Task: estimate the PW91 result for KAuCl4 (I4/mcm).
Answer: computed energy gap 1.22 eV

Q: What does LDA (VWN) give for a 2D slab of 1T-hafnium disulphide (1L)?
A: The computed energy gap is 1.04 eV.
Experimentally, bulk HfS2 (P-3m1) has a band gap of 1.9 eV.

Q: What does PBEsol+U give for the (111) surface of Cu2O (Pn-3m) (7.3 Å film)?
A: The computed energy gap is 0.98 eV.
Experimentally, bulk Cu2O (Pn-3m) has a band gap of 2.2 eV (0 K).

Task: estimate the PBE+D3(BJ) result for Na6SO5 (P3).
Answer: computed energy gap 1.48 eV

Q: What does PBEsol give for the (11-20) surface of Ag-Al compound AgAl (R-3m) (slab thickness = 7.4 Å)?
A: The computed energy gap is 0.00 eV.

Task: estimate the r2SCAN result for the (11-20) surface of ordered Ga0.2Al0.8Sb (R3m) (slab thickness = 8.7 Å).
Answer: computed energy gap 1.00 eV
In the lab, Ga0.2Al0.8Sb (alloy, F-43m) shows a band gap of 1.49 eV (300 K, cast ingot, p-type 8.6e17 to 2.8e18 cm-3, optical).

Task: estimate the r2SCAN result for Si3GeCSn (Cm).
Answer: computed energy gap 0.00 eV

Task: estimate the PBE result for Sb2SSeTe (P21/m).
Answer: computed energy gap 0.20 eV

Q: What does HSE06 give for ZnSnSb2 (I-42d)?
A: The computed energy gap is 0.50 eV.
In experiments on ZnSnSb2 (I-42d), the band gap is 0.4 eV.

Q: What does PBE give for the (001) surface of In2WO6 (indium tungsten oxide) (P4_2/mnm) (slab thickness = 9.6 Å)?
A: The computed energy gap is 1.42 eV.

Task: estimate the PBE result for the (111) surface of CaF2-type platinum dialuminide (slab thickness = 6.8 Å).
Answer: computed energy gap 0.00 eV
In the lab, bulk PtAl2 (Fm-3m) shows a band gap of 0 eV (a metal, no gap).

Task: estimate the revPBE result for a 2D slab of 1T-tantalum(IV) sulfide (P-3m1) (1L).
Answer: computed energy gap 0.00 eV

Q: What does r2SCAN give for Na2NiF6 (sodium nickel fluoride) (Fm-3m)?
A: The computed energy gap is 2.21 eV.

Task: estimate the AM05 result for the (101) surface of tetragonal WSi2 (I4/mmm) (9.0 Å film).
Answer: computed energy gap 0.00 eV
Experiment gives WSi2 (hexagonal, P6222) a band gap of 0.4 eV (film, from temperature dependence of resistivity, resistivity versus temperature).

Q: What does GW (G₀W₀@PBE) give for AlIn3P2As2 (Fmm2)?
A: The computed energy gap is 1.19 eV.

Q: What does HSEsol give for RbKSe3 (rubidium potassium selenide) (Cm)?
A: The computed energy gap is 1.39 eV.

Q: What does PBEsol give for Na2Li2Ta3NbO12 (R3)?
A: The computed energy gap is 3.19 eV.

Task: estimate the PBE+D3(BJ) result for the (10-10) surface of ZnO (zinc(II) oxide) (slab thickness = 11.2 Å).
Answer: computed energy gap 0.93 eV
Experiment gives bulk ZnO (wurtzite, P63mc) a band gap of 3.37 eV.

Task: estimate the revPBE result for Pd3PtSe4S4 (P-1) (remark: doubtful: the gap is so narrow that the bands may be crossed or inverted).
Answer: computed energy gap 0.11 eV

Q: What does HSE03 give for Al2InGaTe4 (I222)?
A: The computed energy gap is 0.00 eV.

Q: What does HSE06+D3(BJ) give for hexagonal Gd2O3 (P-3m1) (remark: doubtful: the k-points may have missed a band edge, or a crossing of bands)?
A: The computed energy gap is 5.58 eV.
Experimentally, Gd2O3 (Ia-3) has a band gap of 5.3 eV (approximate).

Task: estimate the HSEsol result for the (11-20) surface of CdPbSeTe (P3m1) (slab thickness = 9.2 Å).
Answer: computed energy gap 1.90 eV

Task: estimate the r2SCAN+D3(BJ) result for 2H-WSSe (P6_3mc).
Answer: computed energy gap 1.05 eV
In experiments on WSSe (P3m1), the optical gap is 1.89 eV (film, 1 layer, 4 K, reflectance contrast and photoluminescence).

Q: What does LDA give for WMoS4 (P-6m2)?
A: The computed energy gap is 0.78 eV.
In experiments on WMoS4 (alloy, P63/mmc), the band gap is 1.4 eV (photoluminescence at ambient conditions).

Task: estimate the PBE result for the (110) surface of titania (anatase) (slab thickness = 4.0 Å).
Answer: computed energy gap 1.85 eV
Experimentally, bulk TiO2 (anatase, I41/amd) has a band gap of 3.2 eV (bulk).

Q: What does optB88-vdW give for Cs3RbH4 (Pm-3m)?
A: The computed energy gap is 1.82 eV.

Q: What does optB88-vdW give for the (001) surface of Zn-Al compound Zn2Al3 (Immm) (slab thickness = 14.1 Å)?
A: The computed energy gap is 0.00 eV.

Q: What does rev-vdW-DF2 give for a 2D slab of Ni3Cl5Br (Cm) (1L)?
A: The computed energy gap is 0.77 eV.

Task: estimate the PBE+D3(BJ) result for a thin (110)-oriented layer of InAs (indium(III) arsenide) (≈9 Å thick, As → Sb substitution at the outermost As sites).
Answer: computed energy gap 0.65 eV

Task: estimate the PBEsol result for the (0001) surface of epsilon-manganese metal (slab thickness = 4.0 Å) (remark: doubtful).
Answer: computed energy gap 0.00 eV
When bulk Mn (P4132) is measured, the band gap is 0 eV (a metal, no gap).

Q: What does PBE+D3(BJ) give for a 2D slab of ZrSnS4 (zirconium tin sulfide) (P2/m) (1L)?
A: The computed energy gap is 0.29 eV.

Q: What does HSE06@PBE give for ZrSnSi2SO7 (Cm)?
A: The computed energy gap is 3.13 eV.